With HISS, we obtain for SnB2TiO6 in R-3 (+1.6% biaxial strain in the (11-20) plane) a theoretical band gap of 3.78 eV.
Calculations on AlB3N3Sb in R3m with DFT-r2SCAN yield a theoretical band gap of 0.00 eV.
Calculations on antifluorite Li2O (+4.5% uniaxial strain along [111]) with GW (G₀W₀@PBE) yield a theoretical band gap of 7.20 eV. Measurements on unstrained Li2O (Fm-3m) find an optical gap of 6.6 eV (optical absorption).
Calculations on K2MgSiS4 in I-42m with DD-r2SCANH yield a theoretical band gap of 5.91 eV.
With DFT-r2SCAN, we obtain for SnS2 in Pbcn a theoretical band gap of 0.00 eV. Experiment gives SnS2 (CdI2 type, P-3m1) a band gap of 2.21 eV (indirect, optical absorption).
With HSE03, we obtain for Ba2SrSiO5 in I4/mcm a theoretical band gap of 4.63 eV.
Calculations on the nickel silver tin antimonide Ni2Ag2SnSb in P4mm with OFR2 yield a theoretical band gap of 0.00 eV.
With HISS, we obtain for ordered Hf0.5Zr1.5Au in P4mm a theoretical band gap of 0.00 eV.
With HSE12s, we obtain for Hf2WAu intermetallic in P4/mmm a theoretical band gap of 0.00 eV.
With PBE0@PBE, we obtain for CdZn2S3 in P3m1 a theoretical band gap of 3.31 eV.
Calculations on ZrAu2Zn intermetallic in P4/mmm with DFT-r2SCAN yield a theoretical band gap of 0.00 eV.
With DFT-HSE06, we obtain for the magnesium gallium hafnium oxide MgGa2HfO6 in R3 (-1.2% uniaxial strain along [11-20]) a theoretical band gap of 5.45 eV.
With HISS, we obtain for FeRhPt4 intermetallic in Amm2 (on the lattice of FeRhNi4) a theoretical band gap of 0.00 eV.
Calculations on Pd2Cu3In in P-62m (on the lattice of Au2Cu3In) with HISS yield a theoretical band gap of 0.00 eV.
Calculations on the aluminum telluride Al2Te3 in Cc with DFT (LDA) yield a theoretical band gap of 1.29 eV. Experimentally, Al2Te3 (phase not stated) has a band gap of 2.5 eV.
Calculations on Mg2Zn2S3Se in Pm (-0.8% uniaxial strain along [010]) with r2SCAN0 yield a theoretical band gap of 4.39 eV.
With r2SCAN+D4, we obtain for ordered Bi2Se0.5Te2.5 in C2/m a theoretical band gap of 0.60 eV.
With DD-RSH-CAM+SOC, we obtain for LaAgOSe in P4/nmm (-2% uniaxial strain along [001]) a theoretical band gap of 2.47 eV.
With DFT-PBEsol, we obtain for HfTaNbC2 in Imm2 (+2% biaxial strain in the (001) plane, other dimensions held) a theoretical band gap of 0.00 eV.
Calculations on V4GaPb intermetallic in P4/mmm with SCAN yield a theoretical band gap of 0.00 eV.
Calculations on GaBN2 in Pmc21 with PBEsol+D3(BJ) yield a theoretical band gap of 3.54 eV.
Calculations on CaMg2SbAs in P3m1 with DFT-r2SCAN yield a theoretical band gap of 1.36 eV.
Calculations on CdZn3Se3Te in Cm (+3% uniaxial strain along [001], other dimensions held) with MN12-SX yield a theoretical band gap of 1.11 eV.
Calculations on BaRh2Ga3 intermetallic in P6/mmm with DFT-HSE06 yield a theoretical band gap of 0.00 eV.
Calculations on Cd3Zn2S4Se in R3m (-1.5% uniaxial strain along [11-20], other dimensions held) with DFT-HSE06 yield a theoretical band gap of 1.71 eV.
Calculations on AgYSSe in R3m (on the lattice of NaYSSe) with HISS yield a theoretical band gap of 3.08 eV.
Calculations on InVO4 in Cmcm (+0.75% shear strain between [010] and [001]) with DFT-HSE06 yield a theoretical band gap of 4.83 eV.
Calculations on ordered Sn0.125Si0.875 in Pmm2 with HSE12 yield a theoretical band gap of 1.04 eV.
Calculations on AlGa3GeSb2Te in Cm with DFT-r2SCAN yield a theoretical band gap of 0.59 eV.
Calculations on LiRhS2 in P-3m1 with DFT-PBEsol yield a theoretical band gap of 0.77 eV.
Calculations on the cesium potassium chloride Cs2KCl3 in P-3m1 (on the lattice of Cs2KBr3) with DFT-HSE06 yield a theoretical band gap of 5.77 eV.
Calculations on the cesium magnesium silver telluride CsMgAgTe2 in I-4m2 with DFT-HSE06 yield a theoretical band gap of 2.46 eV.